compound  symmetry  system  method  remark  result  expt.
La4SnAsTe2  P2/m  -  MACE-MPA-0 (machine-learned potential)  -  volume 34 Å^3/atom  -
BaGe5  P6/mmm  -  r2SCAN  -  enthalpy of formation -0.1 eV atom⁻¹  -
Lu4ZrAg5  P4/mmm  +3.6% shear strain between [001] and [110]  r2SCAN  -  density of states within about 0.2 eV of the Fermi energy 0.753 states/eV per atom; ΔE vs. the undeformed cell 3.515 meV per atom; shear stress 1.489 GPa  -
Ni$_{2}$CuSe$_{6}$  C2/m, monoclinic  +1% [010] uniaxial strain  PBEsol  doubtful: the k-mesh, or the interpolation on it, may be too coarse  volume 17 Å^3/atom  -
CH$_{7}$N$_{7}$O$_{4}$  Pc, monoclinic  external pressure of 1.5 GPa  DD-r2SCANH  -  computed smallest direct gap 5.715 eV  -
Sc2Y2GaN5  R-3m  on the lattice of Sc2In2GaN5  HSE06  -  elastic constant C$_{33}$ 473.5 GPa; elastic constant C$_{44}$ 148.9 GPa; Poisson's ratio from the Hill-averaged bulk and shear moduli 0.268; polycrystalline longitudinal sound velocity 8.661 km s⁻¹; transverse sound velocity v$_{t}$ of the polycrystalline aggregate 4.878 km s⁻¹; Debye temperature Θ$_{D}$ from the average sound velocity 718.7 K  -
LaScAl$_{2}$O$_{6}$  R32, rhombohedral  -  r2SCAN  -  enthalpy of formation -3.5 eV atom⁻¹  -
CaMgSn2O6  Pmn21  -  MACE-MPA-0 (machine-learned potential)  -  enthalpy of formation -2.3 eV atom⁻¹  -
Hf$_{4}$TiAl$_{3}$  Fmmm, orthorhombic  ε$_{biax}$ = +4.5% in the (001) plane, all other strains zero  r2SCAN  doubtful  ΔE vs. the undeformed cell 55.13 meV per atom  -
ZnHg4Se2Te3  I-4m2  -1% biaxial strain in the (001) plane  PBEsol  -  volume 31 Å^3/atom  -
SnGeSi8  Imm2  -  r2SCAN  -  volume 22 Å^3/atom  -
La$_{4}$RhLi$_{3}$  Pmm2, orthorhombic  -  PET-MAD-S 1.6 (machine-learned potential)  doubtful: it relaxed to a cell whose proportions differ from the given one's by over 8%  volume 27 Å^3/atom  -
AuAgGa$_{2}$  Cmcm, orthorhombic  using the AuZnGa$_{2}$ cell parameters  HSE06  -  density of states within about 0.2 eV of the Fermi energy 0.287 states/eV per atom  -
Lu2Cu2SrPbTe6  Amm2  -  r2SCAN  -  volume 29 Å^3/atom  -
Cs$_{3}$K$_{2}$AuSb$_{2}$  R$\bar{3}$m, rhombohedral  using the Cs$_{3}$K$_{2}$AuAs$_{2}$ cell parameters  HSE06  -  computed smallest direct gap 1.899 eV  -
moganite (SiO$_{2}$)  C2/c, monoclinic  (010) plane strained biaxially by +0.8%  BKS (force field)  doubtful  volume 12 Å^3/atom  unstrained SiO2 (C2/c): volume = 12.67 Å³/atom (298 K, diffraction)